Computed values

Formula  Symmetry  Case  expt.  Functional  Remark  Result
Ru2PN3  Pm, No. 6  -  -  OFR2  -  volume 10.3 Å³ per atom
Ta2AuAl  I4/mmm  (100) surface, 5.8 Å film  -  vdW-DF3-opt1  doubtful: it includes the strain energy of another functional's geometry  surface energy 2.47 J/m²
Mg2Cd8S6Te3Se  Pm  -  -  HSE06  -  energy of mixing from MgCd4S3Se2 and MgCd4S3Te2 in the R3m structure 5.239 meV/atom
Ba2AgO4(001) surface  I4/mmm, No. 139  thickness t = 19.3 Å  -  HSE12s  -  work function 3.72 eV
BaCdAsF  P4/nmm, No. 129  -  -  PET-MAD-S 1.6 (machine-learned potential)  -  volume 23.5 Å³ per atom
MgCdZnSe3(11-20) surface  P3m1, No. 156  thickness t = 4.2 Å  -  HISS  -  electron affinity 3.19 eV
Nb2Mo2S3Se5  Cm, No. 8  phosphorus-for-selenium substitution (site 1 of 5), sublattice concentration 1/15  -  PET-MAD-S 1.6 (machine-learned potential)  doubtful: it includes the strain energy of another functional's geometry  substitution energy 1.04 eV
spinel GeCu2O4  I4_1/amd, No. 141  -  ordered moment 0.89 μB (for Cu, 2 K, neutron powder diffraction)  SOGGA  -  largest spin moment on one atom 0.547 μB
MgCu2Zn4(0001) surface  R-3m, No. 166  thickness t = 18.5 Å  -  mBEEF  -  density of states within about 0.2 eV of the Fermi level 0.265 states/eV per atom
Pt2Au2Mg3Ag  R-3m, No. 166  -  -  PBEsol  -  energy of mixing from PtAuAg2 and PtAuMg2 in the R-3m structure -39.79 meV/atom
Ti2S3  P-31c  -  -  HSEsol  -  density of states within about 0.4 eV of the Fermi level 0.365 states/eV per atom
α-SrSiO3  C2/c, No. 15  indium-for-strontium substitution (site 2 of 2), sublattice concentration 1/6  -  PBEsol  -  substitution energy 5.68 eV
YPt4GaAl2  R-3m, No. 166  neutral aluminum-on-gallium antisite, supercell of 32 atoms  -  TM  -  density of states within about 0.4 eV of the Fermi level 0.264 states/eV per atom
Ni3Si  Pm-3m  Li substituting for Ni, 1 in 24  -  HSE06  -  density of states within about 0.4 eV of the Fermi level 0.275 states/eV per atom
CaWO4  P2/c, No. 13  -  CaWO4 (I41/a): Young's modulus 96 GPa; CaWO4 (tetragonal, I41/a): shear modulus 37.23 GPa (293 K, Hill average of measured adiabatic single-crystal elastic constants), Poisson's ratio 0.299 (293 K, Hill average of single-crystal elastic constants), longitudinal speed of sound 4.553 km/s (295 K, Hill average of single-crystal elastic constants), transverse speed of sound 2.465 km/s (295 K, Hill average of measured adiabatic single-crystal elastic constants), Debye temperature 349.5 K (293 K, from elastic constants, Hill average of measured adiabatic single-crystal elastic constants)  r2SCAN  -  shear modulus (Hill average) 36.85 GPa; Young's modulus (Hill average) 96.47 GPa; Poisson's ratio (Hill average) 0.309; longitudinal speed of sound in a polycrystal 4.639 km/s; transverse speed of sound in a polycrystal 2.439 km/s; elastic Debye temperature 346.5 K
Rb2K4Tl2SeCl7  C2/m, No. 12  close dopant pair  -  Hartree-Fock  doubtful  calculated widest gap near the Fermi level 5.348 eV
Mg3Zn4Se7  R3m, No. 160  aluminum-for-zinc substitution (site 3 of 4), 8.33% Al substitution  -  r2SCAN  -  lattice constant a 4.117 Å; lattice constant c 70.00 Å; mean distance from the doped site to its 4 nearest neighbours 2.440 Å; change in volume per atom 1.056 %
Mo4C3Si  Pmm2, No. 25  boron-for-carbon substitution (site 2 of 3), 8.33% B substitution  -  vdW-DF3-opt2  -  density of states within about 0.4 eV of the Fermi level 0.407 states/eV per atom
NbIrB3  Cmcm  -  -  PET-MAD-S 1.6 (machine-learned potential)  -  lowest optical phonon at the zone centre (negative if imaginary) 83.57 cm⁻¹
Ni3N  P6322  Mg substituting for Ni, 1 in 18  -  HSE06  -  density of states within about 0.4 eV of the Fermi level 0.313 states/eV per atom
LaRhSiN  P4/nmm  (100) surface, 7.9 Å film  -  r2SCAN+SOC  -  density of states within about 0.2 eV of the Fermi level 0.326 states/eV per atom
HfZrN2  P-6m2  neutral Hf vacancy, 48-atom cell  -  HISS  -  density of states within about 0.4 eV of the Fermi level 0.198 states/eV per atom
La8PtAu2(110) surface  C2/m, No. 12  thickness t = 15.0 Å  -  r2SCAN+D3(BJ)  -  density of states within about 0.2 eV of the Fermi level 1.170 states/eV per atom
Li4H16As3PC4O12  P1  -  -  SCAN+rVV10  doubtful: it includes the strain energy of another functional's geometry  formation energy -1.13 eV per atom
Cs4AuBr3  Cmmm, No. 65  tellurium-for-bromine substitution (site 1 of 2), sublattice concentration 1/12  -  HSE06  -  calculated widest gap near the Fermi level 2.502 eV; calculated gap between filled and empty levels 1.030 eV; net spin moment of the cell 1 μB
hcp Ag  P63/mmc  (10-11) surface, 4.4 Å film  bulk Ag (Fm-3m): band gap 0 eV (a metal, no gap)  HSE06  -  calculated band gap 0.00 eV
Si35C33O2  P3, No. 143  long dopant–dopant distance  -  r2SCAN  doubtful: the reference from which the result counts may be unsound  interaction energy of the pair (negative for attraction) 0.867 eV
pyrite-type PdN2  Pa-3, No. 205  tin-for-palladium substitution, sublattice concentration 1/16  -  N12  doubtful  substitution energy 1.07 eV
TiVO3  R3c  -  -  HSE06  not the ground state  magnetic moment 0.60 μB per atom
FeCo4Pd2Pt3  Pmm2  -  -  PBEsol  -  density 14.00 g/cm³; mean distance to the nearest neighbour 2.616 Å; lattice constant a 2.650 Å; lattice constant b 3.676 Å; lattice constant c 13.27 Å; mean distance from Pt to its 12 nearest neighbours 2.631 Å
1T-VS2  P-3m1, No. 164  -  -  LDA  -  magnetic moment 0.00 μB per atom
TiRuRhZn  P4mm  -  -  SOGGA  -  density of states within about 0.4 eV of the Fermi level 0.573 states/eV per atom